First-principles data

GGA-PBE run on In3AlGaN2As3 (Cm), (010) surface, 3.9 Å film finished: ionization energy = 5.40 eV
GGA-PBE run on Nb2AsP (Imm2, orthorhombic), (010) face, 6.9 Å thick finished: mean distance to the nearest neighbour = 2.515 Å, distance between the film's outermost nuclei = 5.612 Å, shortest distance between two atoms = 2.470 Å
GGA-PBE run on SnGeSiN4 (P21/m, monoclinic), (010) face, 7.9 Å thick finished: surface energy = 1.68 J/m²
AM05 run on RuPdSi4 (R-3m, rhombohedral) finished: density of states within about 0.4 eV of the Fermi level = 0.351 states/eV per atom
GGA-PBEsol run on vacancy-ordered double perovskite Cs2TeI6, (111) face, 13.4 Å thick finished: surface energy = 0.06 J/m²
GGA-PBEsol run on Hf4TiC5 (R-3m, rhombohedral) finished: density of states within about 0.4 eV of the Fermi level = 0.157 states/eV per atom
MACE-MPA-0 (machine-learned potential) run on body-centered cubic Ag finished: volume = 18.3 Å³ per atom; vs observed: Ag (Fm-3m): volume 16.87 Å³/atom (diffraction)
GGA-PBE run on CuBiOTe (P4/nmm, tetragonal), neutral point defect V_{Te}, supercell of 32 atoms finished: density of states within about 0.4 eV of the Fermi level = 0.149 states/eV per atom
DFT-LDA run on GaAlPSb (R3m, rhombohedral), (11-20) face, 6.2 Å thick (remark: doubtful: it includes the strain energy of another functional's geometry) finished: surface energy = 0.74 J/m²
DFT-LDA run on Zr4GeSb7 (Pm, monoclinic), neutral point defect V_{Sb} (site 7 of 7), supercell of 24 atoms finished: density of states within about 0.4 eV of the Fermi level = 0.393 states/eV per atom
HSE run on PbSnSe2 (R-3m, rhombohedral), (11-20) face, 8.7 Å thick finished: calculated smallest direct gap = 1.478 eV
PW91 run on Cs2SBr3I3 (R3m, rhombohedral) (remark: doubtful: it includes the strain energy of another functional's geometry) finished: formation energy = -0.85 eV per atom
GGA-PBE run on Nb3CN2 (P-6m2) finished: lattice constant a = 2.991 Å, lattice constant c = 8.611 Å
GGA-PBEsol run on CrRuCuIn (P4mm, tetragonal), (110) face, 9.1 Å thick (remark: not the ground state; doubtful: the cells may differ in a second way, such as a distortion that only some of them made, so their differences needn't come from the stated change) finished: surface energy = 1.01 J/m²
GGA-PBE run on IrPtSi2 (Pmn21, orthorhombic) (remark: doubtful: it includes the strain energy of another functional's geometry) finished: formation energy = -0.72 eV per atom
GGA-PBEsol run on MoGe2, thin (001)-oriented layer, ~8 Å thick finished: work function = 4.46 eV
HSE06@PBE run on BiGaO3 (R3c, rhombohedral) finished: calculated smallest direct gap = 4.604 eV
GGA-PBEsol run on CsLuS2 (P63/mmc, hexagonal), (11-20) face, 5.9 Å thick finished: surface energy = 0.65 J/m²
revTPSS run on TiMoSi2 (Pmm2, orthorhombic), point defect In_{Si} (next to 2 Mo, 6 Si and 4 Ti), 1-in-16 replacement finished: density of states within about 0.4 eV of the Fermi level = 0.481 states/eV per atom
GGA-PBE run on KBBF (KBe2BO3F2), neutral point defect V_{Be}, supercell of 36 atoms finished: mean outward shift of the defect site's first shell of neighbours = 0.161 Å, largest shift of a host atom = 0.400 Å
r²SCAN+rVV10 run on PtSSe (P3m1, trigonal) (remark: doubtful: the average over energy may be far from the value at the Fermi level itself, and can even change the other way) finished: density of states within about 0.4 eV of the Fermi level = 0.150 states/eV per atom
SevenNet-l3i5 (machine-learned potential) run on Cs2Rb3KBr6 (Cmmm, orthorhombic) finished: volume = 38.4 Å³ per atom
PET-OMat-S (machine-learned potential) run on Cu2As (P4/nmm, tetragonal) finished: volume = 14.3 Å³ per atom; vs observed: volume 14.21 Å³/atom (diffraction)
r²SCAN run on AgY (Pm-3m, cubic) finished: lattice constant a = 3.628 Å; vs observed: a = 3.619 Å (300 K)